Simulation summary

K substituting for Ba (K_Ba) (site 1 of 2) in Ba3HfZr2O9 (space group P4/mmm, #123) (1 in 6) was studied in PET-OMat-S (machine-learned potential), where its substitution energy equals 3.7 eV. When FeB2 (P6/mmm) is measured, the volume is 8.12 Å³/atom (diffraction). FeB2 (space group Pnma, #62) was studied in DFT-PBEsol, where its volume equals 7 Å³/atom. A 2D form of Ti2PbBiO6 (space group R3, #146) (1 layer) was studied in DFT-PBE (remark: doubtful: it includes the strain energy of another functional's geometry), where its formation energy equals -2.1 eV/atom. Experimentally, Si0.5Ge0.5 (alloy, amorphous) has an optical gap of 1.43 eV (film, hydrogenated a-Si,Ge:H, about 50 at.% Ge, magnetron sputtered, Tauc plot). Neutral antisite Ge on the Si sublattice (Ge_Si) in wurtzite SiGe (space group P6_3mc, #186) (36-atom cell) was studied in DFT-r2SCAN, where its calculated widest gap near the Fermi level equals 0.651 eV and its calculated gap between filled and empty levels equals 0.651 eV.